Simulation summary

Formula; Space group; System; experiment; Method; Remark; Cell volume per atom [Å^3/atom]
VHgBr4; C2/m; -; -; r2SCAN+D3(BJ); not the ground state; 27.7
MgScPdSn; #216; -; -; PET-OMAD-S (machine-learned potential); -; 18.9
In4Al2NSbAs4; #6; +1.5% uniaxial deformation along [100]; -; PBE0-1/3; -; 24.8
MoB3; R-3m; -; -; PBEsol; -; 9.0
Rb2Au2SeS3; #38; -; -; WC; -; 26.1
HfZrZn2; #225; -; -; HSE06; -; 18.2
CaPdNiP2; #119; +3.6% uniaxial deformation along [001]; -; PBEsol; -; 15.3
Ca2Sn2GeP; P4mm; -; -; PBEsol; -; 25.8
elemental sulfur (S); #67; P = 0.5 GPa; S (Fddd) at ambient pressure: volume 25.52 Å³/atom (diffraction); HSE06+D3; -; 24.6
gamma''-NbNi3; -; -; volume 12.14 Å³/atom (diffraction); SevenNet-0 (machine-learned potential); -; 12.5
Ge3As4; P-43m; -; -; r²SCAN; -; 23.3
Mg4ZnSe2Te3; #160; -; -; LDA; -; 29.0
Cu2AlBiO6; #146; -; -; MACE-MPA-0 (machine-learned potential); -; 11.1
LaTi2CoIr; Cmcm; -; -; r²SCAN; -; 18.8
CsRb2KS2; P-4m2; -; -; PBEsol+D3(BJ); -; 35.8
Fr6Se2IBr; #187; -; -; r²SCAN; -; 59.4